Calculated properties

Calculations on In17Mo2O36PaTc (No. 1) (carriers: electrons) with HSE06 with spin-orbit coupling where it matters, over all directions (remark: without spin-orbit coupling) yield a CBM effective mass of 7.91 m_e.
Calculations on C2GaInSnTa4 (No. 156) with r²SCAN yield a magnetization M of 0.00 μ_B/atom.
Calculations on Li47MoNO23 (No. 6) with HSE yield a theoretical energy gap of 2.96 eV.
Calculations on V7O8 (Cm) with r2SCAN+U yield a shear modulus G of 82 GPa and a modulus of elasticity in tension of 211 GPa.
Calculations on MgO4Zn3 (No. 31) with HSE yield a theoretical Eg (direct) of 3.21 eV. Measurements on MgO4Zn3 (alloy, P63mc) find a band gap of 3.83 eV (film, optical absorption).
With r²SCAN, we obtain for a (111)-oriented surface of Ag2Al2AuGa4Li3O12 (No. 63) a surface energy σ of 1.44 J m-2.
Calculations on 3R-indium monoselenide with r2SCAN+rVV10 yield a cell volume per atom of 29.5 Å³ per atom.
Calculations on CoAsS (P213) with r²SCAN yield a cell volume per atom of 14.3 Å³ per atom. Experimentally, CoAsS (Pca21) has a volume of 14.51 Å³/atom (diffraction).
With HSE, we obtain for luzonite-type Ga3InN4 a hole Fermi surface complexity factor (HSE06) of 3.7, a smallest eigenvalue of the HSE06 hole effective mass tensor of 1.18 m_e, a mh* in the heaviest direction (HSE06) of 1.18 m_e, a smallest HSE06-calculated vertical energy distance from the hole band to the next band near the VB edge of 0.00 eV, an assured Nv*K* for holes (HSE06) of 3.7 and an assured DOS mass md* for holes from HSE06 of 2.80 m_e.
With GGA-PBEsol, we obtain for the (201) surface of HfZr2Ge (P42/n) a surface energy σ of 2.03 J m-2.
With r2SCAN+rVV10, we obtain for HfTe (P4/nmm) an E_f of -0.80 eV per atom.
Calculations on the (100) surface of Se3S (C2) with r2SCAN+rVV10 yield an ionisation energy of 5.48 eV.
Calculations on Al2NiSc (No. 63) with r²SCAN yield a density ρ of 4.15 g/cm3, a decomposition energy (negative if stable) of -51 meV atom⁻¹, a crystal binding energy relative to isolated atoms of 4.65 eV per atom and a N(EF) of 0.40 per eV per atom.
Calculations on CuLuS2 (No. 12) with r2SCAN+rVV10 yield a cell volume per atom of 19.1 Å³ per atom. As measured, CuLuS2 (Pnma) has a volume of 20.06 Å³/atom (diffraction).
With r²SCAN, we obtain for LuO3Rh (No. 161) a magnetization M of 0.00 μ_B/atom.
Calculations on the (410) surface of TiSi (Pnma) with r²SCAN yield a surface energy σ of 1.58 J m-2.
Calculations on Hf15Mg16N32Ti (No. 115) with r2SCANh yield a theoretical electronic band gap Eg with SOC included of 1.62 eV, a density ρ of 8.38 g/cm3 and a decomposition energy (negative if stable) of 6 meV atom⁻¹.
Calculations on Cs8PbSn7I8O48 (P312) with r2SCANh yield a theoretical energy gap of 3.79 eV.
Calculations on a neutral In vacancy in InGaAs2 (I-42d) with r2SCAN+rVV10 (remark: unsure) yield a total magnetic moment change ΔM upon vacancy formation of 0.00 Bohr magnetons.
Calculations on Ba10O41Tb20 (No. 6) with HSE (remark: 4f levels left out) yield a theoretical Eg (direct) of 4.58 eV.
With r²SCAN, we obtain for FeNNi4 (No. 65) a theoretical energy gap of 0.00 eV.
With r2SCAN+rVV10, we obtain for a (010)-oriented surface of Ag2GeHgSSe3 (No. 8) a surface energy σ of 0.46 J m-2.
Calculations on Al7NbO48Ta16 (No. 8) with r²SCAN yield an E_f of -3.04 eV per atom.
Calculations on a (101)-oriented surface of SnTe (tin(II) telluride) (No. 62) with r²SCAN yield a surface energy σ of 0.14 J m-2.